Simulation summary

Q: What does hybrid DFT (HSE06) give for ordered GeTe0.75Se0.25 (space group P2/c, monoclinic)?
A: The calculated band gap Eg is 0.59 eV.

Q: What does hybrid DFT (HSE06) give for Pd1 Pt2 Rh4 (space group R-3m, rhombohedral)?
A: The calculated band gap Eg is 0.00 eV.

Q: What does hybrid DFT (HSE06) give for tetragonal CaWO4?
A: The calculated band gap Eg is 5.70 eV.

Task: estimate the DFT (r2SCAN) result for In1 Pd5 Zn2 (space group I4/mmm, tetragonal).
Answer: calculated band gap Eg 0.00 eV

Q: What does DFT (r2SCAN) give for Na2ScTiS4 (space group P2/m)?
A: The calculated band gap Eg is 0.21 eV.

Task: estimate the hybrid DFT (HSE06) result for C14H12N2O2 (space group Pc, monoclinic).
Answer: calculated band gap Eg 2.94 eV

Task: estimate the hybrid DFT (HSE06) result for Ag1 Cl4 Li1 (space group C2/c, monoclinic).
Answer: calculated band gap Eg 1.66 eV

Task: estimate the hybrid DFT (HSE06) result for Ga2Sn2Se5 (space group Pna21).
Answer: calculated band gap Eg 1.85 eV

Q: What does hybrid DFT (HSE06) give for Cu1 Te4 V2 (space group Pm, monoclinic)?
A: The calculated band gap Eg is 0.00 eV.

Task: estimate the hybrid DFT (HSE06) result for K1 Mn1 Rb1 S3 (space group P-1, triclinic).
Answer: calculated band gap Eg 1.16 eV

Task: estimate the DFT (r2SCAN) result for Ga4 Mg1 S7 (space group Pmn21, orthorhombic).
Answer: calculated band gap Eg 2.89 eV

Task: estimate the hybrid DFT (HSE06) result for Al2 Bi1 Ga1 Se6 (space group C2/c, monoclinic).
Answer: calculated band gap Eg 2.54 eV

Q: What does hybrid DFT (HSE06) give for CsScCrCl6 (space group C2)?
A: The calculated band gap Eg is 3.26 eV.

Task: estimate the DFT (r2SCAN) result for Hf2 Pd3 Zn2 (space group C2/m, monoclinic).
Answer: calculated band gap Eg 0.00 eV

Task: estimate the hybrid DFT (HSE06) result for Mn4 O12 Ra1 Sr3 (space group P-6m2, hexagonal).
Answer: calculated band gap Eg 3.46 eV

Task: estimate the hybrid DFT (HSE06) result for Ca1 Eu1 P2 Rb2 (space group P-4m2, tetragonal).
Answer: calculated band gap Eg 1.57 eV

Q: What does hybrid DFT (HSE06) give for Zn4(C2O4)(PO4)2·2H2O (space group P21/c, monoclinic)?
A: The calculated band gap Eg is 5.31 eV.

Task: estimate the hybrid DFT (HSE06) result for Au2 Br3 Se1 (space group P-1, triclinic).
Answer: calculated band gap Eg 0.77 eV

Q: What does hybrid DFT (HSE06) give for C24H30Cd2N2O10 (space group P-1, triclinic)?
A: The calculated band gap Eg is 5.34 eV.

Task: estimate the hybrid DFT (HSE06) result for Li14Cr2N8H (space group P-3).
Answer: calculated band gap Eg 0.79 eV

Task: estimate the DFT (r2SCAN) result for Mg2 Pt3 Zr1 (space group P4/mmm, tetragonal).
Answer: calculated band gap Eg 0.00 eV

Task: estimate the hybrid DFT (HSE06) result for Ba1 Co1 O8 P2 (space group R-3, rhombohedral).
Answer: calculated band gap Eg 2.50 eV

Q: What does hybrid DFT (HSE06) give for Ba2 Ga1 Ge1 P1 (space group P21/m, monoclinic)?
A: The calculated band gap Eg is 0.36 eV.

Task: estimate the hybrid DFT (HSE06) result for Ca1 Mn1 O12 Sr3 Ti3 (space group Pma2, orthorhombic).
Answer: calculated band gap Eg 2.45 eV

Task: estimate the hybrid DFT (HSE06) result for Cl1 F1 Pb1 (space group Pnma, orthorhombic).
Answer: calculated band gap Eg 4.78 eV
In the lab, Cl1 F1 Pb1 (P4/nmm) shows a band gap of 5.2 eV (single crystal, reflection spectroscopy).

Task: estimate the hybrid DFT (HSE06) result for Mn1 O3 Pb1 (space group C2/c, monoclinic).
Answer: calculated band gap Eg 2.20 eV

Task: estimate the hybrid DFT (HSE06) result for Br4 Cu1 I2 (space group P1, triclinic).
Answer: calculated band gap Eg 0.93 eV

Q: What does GW (G0W0 from r²SCAN) give for cubic BaTiO3?
A: The calculated band gap Eg is 3.30 eV.
In experiments on it, the band gap is 3.41 eV (thermal gap from high-temperature equilibrium conductivity (above 600 C), conductivity minimum vs PO2).

Task: estimate the r²SCAN+rVV10 result for Bi4 Ti1 (space group Ibam, orthorhombic).
Answer: calculated band gap Eg 0.00 eV

Task: estimate the hybrid DFT (HSE06) result for Br2 Gd1 S2 (space group P-1, triclinic).
Answer: calculated band gap Eg 2.42 eV

Task: estimate the GW (G0W0 from HSE06) result for ordered Mg0.25Hg0.75Se (space group I-42m, tetragonal).
Answer: calculated band gap Eg 1.10 eV

Q: What does hybrid DFT (HSE06) give for C9H16ClNO5 (space group P-1, triclinic)?
A: The calculated band gap Eg is 4.75 eV.